When B2 AlNi in Pm-3m is calculated with GGA-PBE, the average volume per atom is 12.1 Å³ per atom. When AlNi (Pm-3m) is measured, the volume is 11.96 Å³/atom (diffraction).
When rhombohedral As$_{2}$PbSi in R3m, rhombohedral is calculated with PBE+D3(BJ), the average volume per atom is 28.2 Å³ per atom.
We ran GFN1-xTB (tight binding) on monoclinic BIn$_{4}$P$_{5}$ in Cm, monoclinic (biaxially strained by +1% in the (001) plane) and found that its average volume per atom is 23.4 Å³ per atom.
We ran GGA-PBEsol on orthorhombic GeNiTiV in Pmn2$_{1}$, orthorhombic and found that its average volume per atom is 13.4 Å³ per atom.
We ran GGA-PBEsol on hexagonal lanthanum chloride (biaxially strained by -1.6% in the (0001) plane) and found that its average volume per atom is 25.3 Å³ per atom.
We ran GGA-PBEsol on cubic HoBi (holmium bismuthide) in Fm-3m, cubic and found that its average volume per atom is 31.0 Å³ per atom. When it is measured, the volume is 30.20 Å³/atom (diffraction).
When hexagonal Fe$_{3}$N (triiron nitride) in P6$_{3}$22, hexagonal is calculated with GGA-PBEsol, the average volume per atom is 9.7 Å³ per atom. Experiment gives Fe3N (P6322) a volume of 10.58 Å³/atom (diffraction).
When monoclinic C$_{8}$Si$_{7}$Sn in Pm, monoclinic is calculated with GGA-PBE, the average volume per atom is 11.2 Å³ per atom.
We ran PBE+rVV10L on face-centered cubic gold and found that its average volume per atom is 17.7 Å³ per atom. In experiments on it, the volume is 16.96 Å³/atom (diffraction).
We ran GGA-PBE on delta′-NbN in P63/mmc (+0.8% uniaxial strain along [0001]) and found that its average volume per atom is 10.9 Å³ per atom. In the lab, unstrained NbN (P63/mmc) shows a volume of 10.55 Å³/atom (diffraction).
When Mn2FeNi in P2/m (+0.8% biaxial strain in the (001) plane) is calculated with r²SCAN (remark: doubtful), the average volume per atom is 13.2 Å³ per atom.
When calcite-type FeBO3 in R-3c is calculated with r²SCAN (remark: not the ground state), the average volume per atom is 9.0 Å³ per atom. In experiments on it, the volume is 8.95 Å³/atom (diffraction).